{"compound": "C5 Cl8 F4 N2 O1", "space_group": "C2/c, monoclinic", "method": "r2SCAN+rVV10", "volume [Å3/atom]": 17}
{"compound": "NbW4Mo5", "space_group": "P4/mmm", "method": "DFT (LDA)", "volume [Å3/atom]": 15}
{"compound": "lanthanum zirconium nitride La4ZrN5", "space_group": "I4/m, tetragonal", "method": "DFT-PBEsol", "volume [Å3/atom]": 17}
{"compound": "indium aluminum antimonide In6AlSb7", "space_group": "R3m, rhombohedral", "system": "uniaxial [1-100] strain of -1.5%", "method": "BEEF-vdW", "volume [Å3/atom]": 36}
{"compound": "Hg1 S1 Se1 Zn1", "space_group": "P3m1, trigonal", "system": "-3% equibiaxial strain in (10-10)", "method": "rVV10+U", "volume [Å3/atom]": 24}
{"compound": "Br5 Cl1 Cr1 Cs2", "space_group": "I4mm, tetragonal", "system": "+1.2% equibiaxial strain in (001)", "method": "DFT-PBEsol", "volume [Å3/atom]": 32}
{"compound": "Cs2HfO3", "space_group": "Cmcm", "method": "DFT-r2SCAN", "volume [Å3/atom]": 22}
{"compound": "F2 O1 Pu2 S1", "space_group": "P-4m2, tetragonal", "system": "P-4m2 ordering, 33% unlike pairs", "method": "DFT-r2SCAN", "volume [Å3/atom]": 18}
{"compound": "B-type Sc2O3", "space_group": "C2/m", "expt.": "Sc2O3 (Ia-3): volume = 11.80 Å³/atom (diffraction)", "method": "DFT-r2SCAN", "volume [Å3/atom]": 11}
{"compound": "Ca-Ta-Nb-Co compound CaTaNbCo3", "space_group": "I4/mmm, tetragonal", "method": "PET-OMat-S (machine-learned potential)", "volume [Å3/atom]": 16}
{"compound": "Ag-Cu compound AgCu", "space_group": "P4/mmm, tetragonal", "method": "DFT-PBEsol", "volume [Å3/atom]": 14}
{"compound": "Hg2 Mg1 S2 Se1", "space_group": "Cmc21, orthorhombic", "method": "DFT-PBEsol", "volume [Å3/atom]": 26}
{"compound": "lithium strontium gold oxide LiSr2AuO4", "space_group": "P4/mmm, tetragonal", "method": "DFT-HSE06", "volume [Å3/atom]": 14}
{"compound": "MnNi10", "space_group": "C2/m", "system": "+3.6% uniaxial strain along [010]", "method": "SevenNet-0 (machine-learned potential)", "volume [Å3/atom]": 11}
{"compound": "copper aluminum telluride Cu3AlTe4", "space_group": "I-42m, tetragonal", "system": "uniaxial [001] strain of +2%", "method": "DFT-r2SCAN", "volume [Å3/atom]": 26}
{"compound": "copper hafnium zirconium selenide Cu4HfZrSe6", "space_group": "Pm, monoclinic", "system": "uniaxial [010] strain of -1.6%", "method": "r2SCAN+D3(BJ)", "volume [Å3/atom]": 21}